Calculated properties

crystal & symmetry & functional & result & experiment \\
\hline
cubic vacancy-ordered double perovskite Rb2TeI6 & - & HSE06 & theoretical least direct gap 2.10 eV; theoretical band gap with spin-orbit coupling 1.49 eV & Rb2TeI6 (P4/mnc): optical gap = 1.43 eV (optical) \\
As4Se3S3 & P31m & HSE06 & theoretical least direct gap 2.14 eV; theoretical band gap with spin-orbit coupling 1.91 eV & As4Se3S3 (amorphous): optical gap = 2.0 eV \\
SiAs2Se7 & P1 & r2SCAN+rVV10 & theoretical least direct gap 1.52 eV & - \\
TiGe2N4 & Pnma & r2SCAN+rVV10 & theoretical least direct gap 2.13 eV & - \\
BaZrN2 & I-42d & HSE06 & theoretical least direct gap 3.14 eV & BaZrN2 (P4/nmm): smallest direct gap = 1.99 eV (298 K, diffuse reflectance) \\
V4PoTe3 & Pmm2 & HSE06 & theoretical least direct gap 1.15 eV & - \\
HgNi3SbO8 & R-3m & HSEsol & theoretical least direct gap 1.66 eV; density 5.78 g/cm³; energy above competing phases 98 meV/atom & - \\
ordered K0.5Li0.5O & Cmme & HSE06 & theoretical least direct gap 5.75 eV & - \\
Ba2BiCoO5 & P-1 & r2SCAN+U & theoretical least direct gap 1.58 eV & - \\
Fe3Mo2F15 & C2/m & r2SCAN+U & theoretical least direct gap 1.61 eV & - \\
Cu2ThO4 & I41/a & r2SCAN+U & theoretical least direct gap 1.81 eV; theoretical band gap with spin-orbit coupling 1.77 eV & - \\
berlinite (AlPO4) & P3221 & HSE06 & theoretical least direct gap 7.89 eV & - \\
NiTh2SnF4 & R3m & HSE06 & theoretical least direct gap 0.71 eV; density 9.36 g/cm³; energy above competing phases 206 meV/atom & - \\
Ni4Mn3Fe2Si3O16 & R3m & HSE06 & theoretical least direct gap 2.04 eV & - \\
KBe2TaO5 & R3m & HSE06 & theoretical least direct gap 4.95 eV & - \\
Ag12CuAu3Te6S2 & R32 & HSE06 & theoretical least direct gap 0.76 eV & - \\
PON & P1 & r²SCAN & theoretical least direct gap 4.14 eV & - \\
MgZrTe3 & Fddd & r2SCAN+rVV10 & theoretical least direct gap 0.32 eV & - \\
K2LiCrH6 & P-3m1 & HSE06 & theoretical least direct gap 4.76 eV & - \\
Ba4Gd3Y5O15 & Pm & HSE06 & theoretical least direct gap 0.85 eV & - \\
ilmenite AgSbO3 & R-3 & r2SCANh & theoretical least direct gap 1.65 eV; density 6.72 g/cm³; energy above competing phases 25 meV/atom & AgSbO3 (Fd-3m): band gap = 2.3 eV (powder, spectroscopic ellipsometry) \\
RbOs(BO3)2 & R-3 & HSE06 & theoretical least direct gap 2.74 eV & - \\
K2Si2B6O & R-3m & HSE06 & theoretical least direct gap 3.61 eV & - \\
CsBaSi2NH6F22 & P1 & r²SCAN & theoretical least direct gap 4.65 eV & - \\